Calculated properties

ZnSe by r²SCAN => average volume per atom 22.7 Å^3/atom; vs experimental value: volume = 22.55 Å³/atom (diffraction)
Sr4Fe4O11 in Cmmm by rev-vdW-DF2+U => magnetic moment per atom 0.95 μB per atom